Calculated properties

- ScGe2SbSe5 (P3m1, trigonal): r²SCAN density of states N(E) averaged over approximately E_F ± 0.2 eV 0.159 states/eV per atom
- LiAg3I4 (I-42m, tetragonal), under biaxial strain of +1% in the (001) plane: r²SCAN relative change in the (001) interplanar spacing -1.611 %
- MgCd3SeTe3 (Pmm2), +2% uniaxial strain along [010]: optPBE-vdW calculated band gap E_g 0.74 eV
- KAgZn3O4 (Cm): DD-RSH-CAM calculated band gap E_g 2.98 eV
- RbAgTe (P63/mmc, hexagonal): r²SCAN reciprocal of the direction-averaged inverse hole effective mass 0.181 m_e
- Ga3AlAsSb3 (P3m1, trigonal), -3% uniaxial strain parallel to [11-20]: HSE cell volume per atom 27.1 A^3/atom
- Ca6Se3TeS2 (C2/m): HSE lowest Γ-point phonon frequency excluding acoustic modes (imaginary reported as negative) 72.30 1/cm
- LuMoO4I (C2/m, monoclinic): BEEF-vdW cell volume per atom 19.7 A^3/atom
- Zn2Sn2Bi3As (C2, monoclinic): PET-MAD-S 1.6 (machine-learned potential) E_f -0.02 eV/atom
- rock-salt CdS (Fm-3m, cubic), under biaxial strain of +0.5% in the (110) plane: HISS calculated minimum direct band gap 3.415 eV, E(ε) − E(0) 0.461 meV/atom, mean biaxial stress (tension positive) 0.734 GPa; vs experimental value: unstrained CdS (P63mc): band gap = 2.42 eV
- Hg2Mg4SeTe5 (P3m1, trigonal), -1.6% uniaxial strain parallel to [11-20]: r²SCAN unit cell dimension a 4.563 Å, c 22.30 Å, crystallographic density D_x 5.079 g/cm3, average nearest-neighbour interatomic distance 2.749 Å, minimum distance from Te to its nearest neighbors 2.777 Å, longest Te–X distance (X = first-shell neighbor) 2.841 Å
- Sc3NiGa2Al3 (P-62m, hexagonal): GGA-PBEsol (remark: without LO-TO splitting) ω_max(Γ) 372 1/cm